Simulation summary

## InGaAlAs3 (space group Cm), +0.5% uniaxial strain along [001]
PBEsol results
electron effective mass m*: 0.04 m₀

## CdCl2-type NiCl2 (space group R-3m)
LDA (VWN) results
highest spin magnetic moment among all atomic sites: 1.414 μ_B
experiment: ordered moment 2.11 μB (for Ni)

## GaZnPS (space group R3m), -1.5% biaxial strain in the (0001) plane
PBEsol results
volume per atom: 19.3 Å3/atom

## WSTe (space group R3m)
PBE+D3(BJ) results
crystallographic density Dx: 9.344 g/cm^3
mean NN distance: 2.523 Å
lattice constant a: 3.324 Å
c-axis lattice parameter: 19.13 Å
average of the 3 shortest interatomic distances from the W site: 2.424 Å

## PdTiTe4 (space group P2/m), on the lattice of TiFeTe4
rVV10 results
mean NN distance: 2.754 Å
average of the 6 shortest interatomic distances from the Pd site: 2.758 Å

## SnCa6Sr (space group P4/mmm)
PBE results
remark: doubtful: it includes the strain energy of another functional's geometry
formation enthalpy: -0.16 eV per atom

## HS (space group F-43m)
r2SCAN results
remark: doubtful: it includes the strain energy of another functional's geometry
ΔE (vs. P41212 phase): 1014 meV per atom

## ordered ZnS0.5Se0.5 (space group P3m1), +2% biaxial strain in the (11-20) plane
r2SCAN results
volume per atom: 21.7 Å3/atom